Nd2Zn6Ge3 (P-62m): calculated and measured properties

Volume
- calculated, PBE: 19.03 Å³/atom
- calculated, r²SCAN: 18.54 Å³/atom
- measured: 18.75 Å³/atom (diffraction)